HfSn$_{3}$S$_{8}$ in R-3m, no. 166 by HSE06@PBE => calculated band gap 1.5 eV
orthorhombic IrCoCu2Al4 in Cmm2, +2.25% [010] uniaxial strain by PBE => lattice constant a 5.046 Å, lattice constant b 8.216 Å, lattice constant c 5.128 Å, density 7.593 g/cm³, mean distance to the nearest neighbour 2.532 Å, shortest distance from Co to its first shell of neighbours 2.542 Å
LiAg3 in P63/mmc, +3% biaxial strain in the (0001) plane, other dimensions held by PBEsol => calculated band gap 0.0 eV
2H-silicon carbide in P6$_{3}$mc, no. 186, -1% [1-100] uniaxial strain by GFN1-xTB (tight binding) => volume 11 Å³/atom; vs observed: unstrained SiC (P63mc): volume = 10.34 Å³/atom (diffraction)
Ba2AuInCl8 in P4mm, at 1 GPa by PBE+D3(BJ) (remark: doubtful) => density of states within about 0.4 eV of the Fermi level 0.129 states/eV per atom
HfNbC2 in C2/c by PBE => density of states within about 0.4 eV of the Fermi level 0.288 states/eV per atom, energy relative to the Pmmn order -4.721 meV/atom
TiMoSi$_{4}$ in Amm2, no. 38 by MS2 => density of states within about 0.2 eV of the Fermi level 0.506 states/eV per atom
Ga2AlPAs2 in P3m1, +0.5% biaxial strain in the (0001) plane by GFN1-xTB (tight binding) => volume 23 Å³/atom
InBCO, two-dimensional structure by PBEsol => hole mass (harmonic mean over directions) 0.377 m_e
Zn4GeSiO8 in I-4 by PBE => shear modulus (Hill average) 42.14 GPa, Young's modulus (Hill average) 113.5 GPa, elastic constant C11 156.3 GPa, elastic constant C12 107.2 GPa, elastic constant C13 104.6 GPa
ordered Si$_{0.5}$Ge$_{0.5}$ in Cc, no. 9, under biaxial strain of -3% in the (010) plane by CHGNet 0.3.0 (machine-learned potential) => volume 22 Å³/atom
Hf2TiSnO8 in P-42m by MACE-MPA-0 (machine-learned potential) => volume 11 Å³/atom
rock salt hafnium mononitride in Fm-3m, no. 225, under biaxial strain of +0.75% in the (001) plane by MACE-MPA-0 (machine-learned potential) => lowest optical phonon at the zone centre (negative if imaginary) 383.6 cm⁻¹
ordered Hf$_{0.25}$Ti$_{0.75}$O$_{2}$ in Cm, no. 8 by PBEsol => volume 12 Å³/atom
NbZr$_{2}$TiO$_{8}$ in P-4m2, no. 115 by PW91 => net magnetic moment 0.0 μB/atom
Pt$_{2}$NiCu$_{3}$ in P-3m1, no. 164 by PBEsol => density of states within about 0.2 eV of the Fermi level 0.846 states/eV per atom, spin polarisation near the Fermi level -51.34 %, largest spin moment on one atom 0.721 μB
SnSi$_{2}$ in P3m1, no. 156 by rev-vdW-DF2 => volume 25 Å³/atom
aluminum nitride in F-43m, no. 216 by PBE => static dielectric constant 9; vs observed: AlN (F-43m): static permittivity = 8.07 (film, from the ellipsometric dielectric function)
CuAu-ordered Ga$_{0.5}$Al$_{0.5}$N by PET-OMat-S (machine-learned potential) => shear modulus (Hill average) 115.2 GPa, Young's modulus (Hill average) 285.0 GPa, energy relative to the Pmn21 structure 9.73 meV/atom, Poisson's ratio (Hill average) 0.236, Vickers hardness (empirical estimate) 17.40 GPa, longitudinal speed of sound in a polycrystal 8.494 km/s
ordered Sc$_{0.5}$Ga$_{0.5}$N in P3m1, no. 156, +2% (11-20) biaxial strain, out-of-plane dimension fixed by BLYP => calculated band gap 1.7 eV
Sn$_{2}$GeGa in Cm, no. 8 by PBE+D3 (remark: without LO-TO splitting) => highest zone-center phonon frequency 188 cm-1
GaAlO$_{3}$ in R-3c, no. 167 by PBE => formation energy -2.3 eV/atom
Cd$_{3}$S$_{2}$Te in P3m1, no. 156, under biaxial strain of -2% in the (0001) plane by LDA => lattice constant a 4.143 Å, lattice constant c 10.60 Å, density 5.574 g/cm³, mean distance to the nearest neighbour 2.530 Å, shortest distance from Te to its first shell of neighbours 2.707 Å, longest distance from Te to its first shell of neighbours 2.766 Å
KBiNb2O6 in P4/mmm by SevenNet-l3i5 (machine-learned potential) => volume 14 Å³/atom